Simulation summary

Within GGA-PBE, rock-salt LiCl (Fm-3m, No. 225) is found to have a Poisson's ratio (Hill average) of 0.218, a longitudinal speed of sound in a polycrystal of 5.451 km/s, a transverse speed of sound in a polycrystal of 3.275 km/s and an elastic Debye temperature of 418.0 K. Experiment gives LiCl (Fm-3m) a Poisson's ratio of 0.217 (rock salt, 300 K, Hill average of measured single-crystal constants, ultrasonic pulse), a longitudinal speed of sound of 5.26 km/s (NaCl structure, polycrystal, derived from elastic constants and density, VRH average), a transverse speed of sound of 3.06 km/s (at 298 K) and a Debye temperature of 420 K.
Within PET-OMat-S (machine-learned potential), Sc2GaBN4 (Imm2, No. 44) is found to have a formation energy of -0.60 eV/atom.
Within PET-OMat-S (machine-learned potential), MoCo3GeSi3 (R3, No. 146) (under 4 GPa pressure) is found to have a volume of 12.2 Å³/atom.
Within GGA-PBEsol, Mn3FeSi4 (R3, No. 146) ([1-100], [11-20] shear strain component = +4.5%) is found to have a density of states within about 0.2 eV of the Fermi level of 0.775 states/eV per atom, a spin polarisation near the Fermi level of -37.14 %, a largest spin moment on one atom of 0.812 μB, an energy relative to the unstrained cell of 10.42 meV/atom and a shear stress of 6.712 GPa.
HfZrNbGeO8 (I-4) was studied in GGA-PBE, where its theoretical band gap equals 0.00 eV.
TiCo6Al6 (P6/mmm) was studied in SevenNet-l3i5 (machine-learned potential), where its bulk modulus equals 165 GPa.
Within MACE-MPA-0 (machine-learned potential), Pb5Hf4ZrO15 (Cmm2, No. 35) ((001) plane strained biaxially by +1%) is found to have a volume of 14.9 Å³/atom.
Ga2TeSe (P3m1) was studied in rev-vdW-DF2 (remark: without LO-TO splitting), where its highest zone-center phonon frequency equals 282 cm-1.
AlNbO4 (P-4m2, No. 115) (in the ScNbO4 lattice) was studied in HSE03, where its theoretical smallest direct gap equals 2.764 eV.
Within GGA-PBEsol, ZnSiO3 (R32) (+1% biaxial strain in the (0001) plane) is found to have a theoretical smallest direct gap of 3.469 eV.
HfSn3S3Se5 (Pm, No. 6) ((001) plane strained biaxially by -0.75%) was studied in r2SCAN0 (remark: doubtful: the step to a band edge, which was taken from another method's bands, may not hold here), where its theoretical band gap equals 1.05 eV.
Within MS2, Li (Fm-3m, No. 225) is found to have a density of states within about 0.2 eV of the Fermi level of 0.477 states/eV per atom, a mean Fermi velocity of 8.196 10⁵ m/s, a Drude plasma energy (mean over directions) of 6.774 eV, a resistivity times mean free path, ρλ (mean over directions) of 9.437 10⁻¹⁶ Ω m² and an energy relative to the bcc structure of -9.54 meV/atom. When Li (Im-3m) is measured, the plasma energy is 6.4 eV (Drude fit to optical data).
Sc3Ta3Al2N2 (Amm2, No. 38) (+3% uniaxial deformation along [100]) was studied in GGA-PBEsol, where its density of states within about 0.2 eV of the Fermi level equals 0.650 states/eV per atom, its energy relative to the unstrained cell equals 8.345 meV/atom and its uniaxial stress, positive in tension equals 5.509 GPa.
MgNi3O4 (R-3m, No. 166) was studied in PET-OMat-S (machine-learned potential), where its shear modulus (Hill average) equals 92.05 GPa, its Young's modulus (Hill average) equals 233.7 GPa, its elastic constant C11 equals 288.2 GPa, its elastic constant C12 equals 105.9 GPa, its elastic constant C13 equals 112.3 GPa and its elastic constant C33 equals 282.4 GPa.
Within PET-MAD-S 1.6 (machine-learned potential), Sn5C3Ge2 (P3m1) is found to have a volume of 21.0 Å³/atom.
Within DFT-LDA, Sn3S4Se2 (P3m1, No. 156) ((0001) plane strained biaxially by +2.4%) (remark: doubtful: it includes the strain energy of another functional's geometry) is found to have an energy relative to the unstrained cell of 17.30 meV/atom.
A sheet of W3MoS7Te (-2.4% biaxial strain in its plane) was studied in PW91 (remark: doubtful), where its ionization energy equals 5.21 eV.
HfZrSnO6 (P3m1, No. 156) (under 15 GPa pressure) was studied in GGA-PBE, where its mean electron effective mass equals 0.82 m_e.
Within GGA-PBEsol, ScInN2 (R-3m) (+4.5% uniaxial strain along [1-100], other dimensions held) is found to have an energy relative to the unstrained cell of 26.70 meV/atom and a uniaxial stress, positive in tension of 15.18 GPa.
grattarolaite (Fe3PO7) ((0001) plane strained biaxially by -2.4%) was studied in LDA+U (remark: not the ground state), where its net magnetic moment equals 1.36 μB/atom.
Within r²SCAN, a two-dimensional structure of YZrCl2 (remark: without LO-TO splitting) is found to have a highest zone-center phonon frequency of 300 cm-1.
Sn7C (P-43m, No. 215) ((001) plane strained biaxially by -1.5%) was studied in PET-OMat-S (machine-learned potential), where its volume equals 30.5 Å³/atom.
Within MACE-MPA-0 (machine-learned potential), AlN ((0001) plane strained biaxially by -0.5%) (remark: without LO-TO splitting) is found to have a highest zone-center phonon frequency of 727 cm-1. In the lab, AlN (F-43m) shows a highest zone-centre phonon of 646 cm⁻¹ (film, infrared spectroscopic ellipsometry).
Within PBE+U, Fe2CoMo3O12 (Cmm2, No. 35) is found to have a formation energy of -1.85 eV/atom.